Compound  Symmetry  System  experiment  Functional  Bulk modulus K [GPa]
Mg2Se3TeZn2  P3m1, #156  at the lattice parameters of Cd2Zn2Se3Te  -  PET-OMat-S (machine-learned potential)  36
CoSiTi  F-43m, #216  -  -  SevenNet-l3i5 (machine-learned potential)  191
B20 manganese monosilicide  P2_13, #198  -  bulk modulus 164 GPa  MACE-MPA-0 (machine-learned potential)  168
Cu3Ni3Ti2  R32, #155  -  -  MACE-MPA-0 (machine-learned potential)  160
MoTa2Ti  F-43m, #216  -  -  DFT (PBEsol)  197
FeTi5  C2/m, #12  -  -  SevenNet-l3i5 (machine-learned potential)  118
elpasolite BiBr6Cs2Na  -  -  -  BEEF-vdW  15
C10H8ClP3  P-1, #2  -  -  HSE06+D3(BJ)  9
C2Hf4N3V  I4mm, #107  -  -  SevenNet-l3i5 (machine-learned potential)  230
IrSiTa  Pnma, #62  -  -  DFT (PBEsol)  278
TaPt  Pmma  -  -  DFT (PBEsol)  269
CdF6Tl2Zn  Fm-3m, #225  -  -  PET-MAD-S 1.6 (machine-learned potential)  77
AgBi3O6  P2/m, #10  -  -  MACE-MPA-0 (machine-learned potential)  80
BMo2Sn  R3m, #160  -  -  PET-OMat-S (machine-learned potential)  161
AlO3Ru  Pm-3m, #221  -  -  MACE-MPA-0 (machine-learned potential)  156
Br6Rb2Ta  Fm-3m, #225  at the lattice parameters of Cs2TaBr6  -  WC  10